{"compound": "Mg2CdZn3Te6", "space_group": "P3m1, #156", "method": "HSE06@PBE", "calculated band gap Eg [eV]": 1.89}
{"compound": "rocksalt lithium chloride", "space_group": "Fm-3m, #225", "system": "+1% biaxial strain in the (001) plane", "method": "GW (G0W0 from LDA)", "calculated band gap Eg [eV]": 9.10, "lab value": "unstrained LiCl (NaCl structure, Fm-3m): band gap = 9.4 eV"}
{"compound": "Mo2Pt3Pd", "space_group": "Pmm2, #25", "system": "+2% biaxial strain in the (001) plane", "method": "vdW-DF2", "calculated band gap Eg [eV]": 0.00}
{"compound": "AsB3O6", "space_group": "C2", "system": "+3% uniaxial strain along [001], other dimensions held", "method": "GLLB-SC", "calculated band gap Eg [eV]": 6.89}
{"compound": "nickel monoantimonide", "space_group": "Fm-3m, #225", "method": "AM05", "calculated band gap Eg [eV]": 0.00}
{"compound": "rocksalt tin monotelluride", "space_group": "Fm-3m, #225", "system": "+2% biaxial strain in the (001) plane, other dimensions held", "method": "PBEsol", "calculated band gap Eg [eV]": 0.00, "lab value": "unstrained SnTe (NaCl type, Fm-3m): band gap = 0.18 eV (300 K)"}
{"compound": "Au3In4Sn2", "space_group": "P-3m1, #164", "method": "PBEsol", "calculated band gap Eg [eV]": 0.00}
{"compound": "PdPtGe", "space_group": "Amm2, #38", "method": "PBEsol", "calculated band gap Eg [eV]": 0.00}
{"compound": "lead(II) telluride", "space_group": "P63/mmc, #194", "method": "r2SCAN", "calculated band gap Eg [eV]": 0.35, "lab value": "PbTe (phase not stated): band gap = 0.31 eV (298 K, direct, at L point)"}
{"compound": "W3NbS4Te4", "space_group": "Pm", "system": "+2.4% biaxial strain in the (010) plane", "method": "optB86b-vdW", "calculated band gap Eg [eV]": 0.00}
{"compound": "Ga6P3As2Sb", "space_group": "P3m1, #156", "method": "PBE0", "remark": "doubtful: the step to a band edge, which was taken from another method's bands, may not hold here", "calculated band gap Eg [eV]": 0.59}
{"compound": "Co4Ni3Cu", "space_group": "Pmmm", "system": "at 4 GPa", "method": "r2SCAN", "calculated band gap Eg [eV]": 0.00}
{"compound": "WTaNbMo3", "space_group": "Cmm2, #35", "method": "r2SCAN", "calculated band gap Eg [eV]": 0.00}
{"compound": "ordered Sn0.5Ge0.5O2", "space_group": "P2/c, #13", "system": "-2.4% biaxial strain in the (100) plane", "method": "B3LYP", "calculated band gap Eg [eV]": 4.12}
{"compound": "titania(B)", "space_group": "C2/m, #12", "method": "HSE06", "calculated band gap Eg [eV]": 4.30, "lab value": "band gap = 3.0 eV (TiO2 (B), n-type)"}
{"compound": "ordered Zr0.75Hf0.25O2", "space_group": "P-43m, #215", "method": "r2SCAN", "calculated band gap Eg [eV]": 4.61}
{"compound": "Al2B4N5As", "space_group": "Amm2, #38", "method": "HSE06@PBE", "calculated band gap Eg [eV]": 1.41}
{"compound": "Fe2NiZn", "space_group": "P4/mmm, #123", "method": "PBEsol", "calculated band gap Eg [eV]": 0.00}
{"compound": "InGa2N3", "space_group": "I-4m2, #119", "system": "+2% uniaxial strain along [001]", "method": "PBE", "calculated band gap Eg [eV]": 0.45}
{"compound": "HfZrTi2O8", "space_group": "P2, #3", "system": "+0.5% uniaxial strain along [010]", "method": "r2SCAN", "calculated band gap Eg [eV]": 3.55}
{"compound": "alpha-PbO2-type stannic oxide", "system": "at 8 GPa", "method": "HSEsol", "calculated band gap Eg [eV]": 3.06, "lab value": "SnO2 (Pbcn): band gap = 3.74 eV (film, optical transmission)"}
{"compound": "PbAs2S4", "space_group": "Pnma, #62", "system": "-2.25% uniaxial strain along [001], other dimensions held", "method": "HSE06@PBE", "calculated band gap Eg [eV]": 1.32}
{"compound": "CoCu", "space_group": "P-6m2, #187", "system": "-2.4% biaxial strain in the (11-20) plane", "method": "LDA", "calculated band gap Eg [eV]": 0.00}
{"compound": "ordered W0.5Mo0.5Se2", "space_group": "P-6m2, #187", "system": "+1% biaxial strain in the (0001) plane", "method": "PBE+D3(BJ)", "calculated band gap Eg [eV]": 0.76, "lab value": "W0.5Mo0.5Se2 (monolayer, P63/mmc): optical gap = 1.65 eV (monolayer, 12 K, photoluminescence)"}
{"compound": "ordered Hf0.75Zr0.25O2", "space_group": "I-42m, #121", "method": "PBEsol", "calculated band gap Eg [eV]": 4.47}
{"compound": "Mn2NiPd", "space_group": "Pmmm, #47", "system": "on the lattice of Mn2PtPd", "method": "optB86b-vdW", "calculated band gap Eg [eV]": 0.00}
{"compound": "TaNbCN", "space_group": "P-6m2", "system": "-2% biaxial strain in the (0001) plane", "method": "LDA", "calculated band gap Eg [eV]": 0.00}
{"compound": "FeCrO3", "space_group": "R32, #155", "method": "PBE", "calculated band gap Eg [eV]": 0.38, "lab value": "FeCrO3 (alloy, R-3c): band gap = 1.67 eV (diffuse reflectance at room temperature)"}
{"compound": "BaCu2PAs", "space_group": "P4mm, #99", "method": "PBEsol", "calculated band gap Eg [eV]": 0.00}
{"compound": "Li3As", "space_group": "Fm-3m", "method": "LDA", "calculated band gap Eg [eV]": 1.21}
{"compound": "sodium yttrium tetrafluoride", "space_group": "R-3m, #166", "system": "at 2.5 GPa", "method": "PBE0@PBE", "calculated band gap Eg [eV]": 10.19}
{"compound": "B2NP", "space_group": "Cmm2", "system": "at 3 GPa", "method": "r2SCAN", "calculated band gap Eg [eV]": 0.16}